Calculated properties

* Ag9ZnIn2 (P4/mmm, No. 123), Au_In, 1 in 4: HISS density of states within about 0.4 eV of the Fermi level 0.234 states/eV per atom
* HfTiPdCu (P4mm, No. 99): r2SCAN meta-GGA (remark: doubtful) mean Fermi velocity 3.928 10⁵ m/s
* CaZn7O8 (P3m1, No. 156), S_O (site 1 of 4), 12.5% S: DD-PBE0 theoretical widest gap near the Fermi level 2.799 eV, theoretical gap between filled and empty levels 2.799 eV
* MnFe2Ge (F-43m, No. 216), (110) facet, 7.9 Å film: HSE06 hybrid DFT (remark: doubtful) work function 4.58 eV
* BaSrCuGe, film with its surfaces parallel to the (11-20) planes, about 9 Å thick (on the ordered crystal's own axes), with Ca for the outermost Ba: optB88-vdW work function 3.15 eV
* TiTa2C2 (C2/c, No. 15), (110) facet, 13.3 Å film: HSE06 hybrid DFT work function 3.70 eV
* La4InGa3O12 (P-1): SevenNet-l3i5 (machine-learned potential) transverse speed of sound in a polycrystal 3.078 km/s, elastic Debye temperature 437.6 K
* RuIrCo4 (Amm2), (010) surface, 7.8 Å film: r2SCAN meta-GGA density of states within about 0.2 eV of the Fermi level 0.945 states/eV per atom, spin polarisation near the Fermi level -25.12 %, largest spin moment on one atom 2.071 μB
* Mg3RuRh2Sn3 (P-62m, No. 189): HSE06 hybrid DFT (remark: doubtful) density of states within about 0.2 eV of the Fermi level 0.316 states/eV per atom
* CoNi6Sb (P4/mmm, No. 123), neutral Ni_Co, 32-atom cell, from the pure elements: PET-OMat-S (machine-learned potential) formation energy -0.07 eV
* PtSeTe (P3m1, No. 156), (11-20) facet, 7.9 Å film: r²SCAN+SOC density of states within about 0.2 eV of the Fermi level 0.606 states/eV per atom
* ordered Zn0.2Cd0.8Se0.2S0.2Te0.6 (Cm, No. 8): PET-OMat-S (machine-learned potential) formation energy -0.51 eV/atom
* CdSnWO6 (P42nm, No. 102): HSE06 hybrid DFT theoretical band gap 3.68 eV
* ordered SrTa0.5Nb0.5O3 (Fm-3m, No. 225): r2SCAN meta-GGA refractive index at 193 nm 2.523
* Sc3Cu (Pnma, No. 62): r2SCAN meta-GGA formation energy -0.16 eV/atom
* HfCoSi (Pnma), (010) surface, 5.7 Å film: vdW-DF-C09 work function 4.18 eV
* CaAg2Ge2 (I4/mmm, No. 139): TM density of states within about 0.2 eV of the Fermi level 0.298 states/eV per atom
* ordered Sr0.5Ca0.5Ga (Amm2, No. 38), (110) facet, 9.1 Å film: MS-PBEl (remark: doubtful: it includes the strain energy of another functional's geometry) surface energy 0.63 J/m2
* rock salt lead polonide: DFT (PBEsol) volume 35.5 Å³/atom; vs experimental value: volume = 35.77 Å³/atom (diffraction)
* Y8PtSe3S4 (R-3m, No. 166), neutral H_i, 32-atom cell: r²SCAN+SOC density of states within about 0.4 eV of the Fermi level 0.401 states/eV per atom
* Ba2CaS3 (Immm, No. 71): HSE06 hybrid DFT formation energy -2.24 eV/atom
* ordered Sc0.2In0.6Ga0.2N (R3m, No. 160), Sn_In (site 1 of 3), 1 in 9: DFT (PBEsol) substitution energy 0.29 eV
* AuCuGa2O4 (P-6m2, No. 187), (11-20) facet, 4.5 Å film: r2SCAN meta-GGA electron affinity 4.17 eV
* In5Al3Sb8 (Amm2), Se substituting for Sb (site 4 of 6), 1 in 16: PET-OMat-S (machine-learned potential) substitution energy -0.63 eV
* BaZrIr (P4/nmm), (100) surface, 14.0 Å film: vdW-DF3-opt1 density of states within about 0.2 eV of the Fermi level 1.116 states/eV per atom
* Pd9Au2Zn (P4/mmm, No. 123), neutral N_i, 24-atom cell, from the pure elements: r2SCAN meta-GGA formation energy 1.39 eV
* HfTiZnGa (I-4m2, No. 119), neutral Vac_Hf, 32-atom cell: HSE06 hybrid DFT density of states within about 0.4 eV of the Fermi level 0.534 states/eV per atom
* VIr5 (Cmmm), (100) surface, 5.7 Å film: HSE12+SOC density of states within about 0.2 eV of the Fermi level 0.623 states/eV per atom
* Sc6PTe3Se2 (C2/m, No. 12), Mo_Sc (site 2 of 2), 1 in 18: DFT (PBEsol) density of states within about 0.4 eV of the Fermi level 0.501 states/eV per atom
* Ba2Mg6Sn3 (P-62m, No. 189), (10-10) facet, 22.7 Å film: DFT (PBEsol) work function 3.14 eV
* BaMoO4 (barium molybdate(VI)) (C2/c, No. 15), Ir_Mo, 1 in 4: optPBE-vdW reflectance at 589 nm 16.21 %, refractive index at 589 nm 2.348, extinction coefficient at 589 nm 0.003, refractive index at 193 nm 2.054, extinction coefficient at 193 nm 0.864
* Ta3Co6AsP5 (C2/m), close pair: HSE03 density of states within about 0.4 eV of the Fermi level 0.403 states/eV per atom